Simulation summary

crystal & symmetry & case & measured & functional & atomic volume [Å³ per atom] \\
\hline
Hg$_{5}$S$_{4}$Te & I$\bar{4}$ & - & - & PBEsol & 27.0 \\
CdLaMg$_{4}$ & P4/mmm & - & - & r2SCAN+rVV10 & 24.3 \\
ScSb & P6$_{3}$/mmc & pressure: 2 GPa & ScSb (Fm-3m) at ambient pressure: volume = 25.14 Å³/atom (diffraction) & LDA & 23.8 \\
1T-TaTe2 & P-3m1 & - & TaTe2 (C2/m): volume = 26.32 Å³/atom (diffraction) & sX-LDA & 25.7 \\
Bi$_{2}$CaSrO$_{6}$ & R3 & -2.25% (10$\bar{1}$0) biaxial strain & - & HSE06 & 14.8 \\
TaSnTiSe$_{6}$ & P3m1 & -1% (10$\bar{1}$0) biaxial strain & - & BEEF-vdW & 25.4 \\
WSrO$_{4}$ & R$\bar{3}$m & - & - & PBEsol+U & 12.0 \\
GaV & P2$_{1}$/m & - & - & optPBE-vdW & 14.2 \\
Ru$_{2}$Ta$_{2}$CN & Pm & - & - & r2SCAN+SOC & 12.6 \\
Sn$_{2}$CdI$_{4}$Br$_{2}$ & C2/m & - & - & r2SCAN+rVV10 & 37.1 \\
Al$_{3}$AgSb$_{2}$Te$_{2}$ & P$\bar{4}$m2 & - & - & PET-MAD-S 1.6 (machine-learned potential) & 30.2 \\
TaTi$_{3}$C$_{2}$ & R$\bar{3}$m & - & - & LDA & 12.8 \\
PbSnGe$_{3}$Si$_{3}$ & Pm & +2% (001) biaxial strain & - & r2SCAN & 25.7 \\
Li$_{2}$GeF$_{6}$ & P$\bar{3}$1m & - & Li2GeF6 (P321): volume = 10.48 Å³/atom (diffraction) & revTPSS & 9.9 \\
wurtzite GaP & P63mc & at 2 GPa & GaP (F-43m) at ambient pressure: volume = 20.24 Å³/atom (diffraction) & r2SCAN & 19.8 \\
Al$_{3}$B$_{2}$As$_{5}$ & Imm2 & - & - & r2SCAN+rVV10 & 18.8 \\
AlIn$_{2}$N$_{3}$ & P3m1 & pressure: 10 GPa & - & PBEsol+D3(BJ) & 12.7 \\
SrPdCd & P-6m2 & - & - & BLYP & 28.8 \\
YHfB4 & P6/mmm & 1 + 1 superlattice & - & WC & 10.7 \\
Al$_{2}$Ga$_{2}$AsSb$_{3}$ & P3m1 & +2% (11$\bar{2}$0) biaxial strain & - & LDA & 27.6 \\
B20 SnRh & - & - & volume = 16.92 Å³/atom (diffraction) & PET-OMAD-S (machine-learned potential) & 16.8 \\
SnScTe & P4/nmm & pressure: 1 GPa & - & HSE06 & 24.7 \\
Ta3N5 & Cmcm & - & volume = 12.73 Å³/atom (diffraction) & r2SCAN & 12.8 \\
YTeBr & Pmmn & - & - & rVV10 & 35.0 \\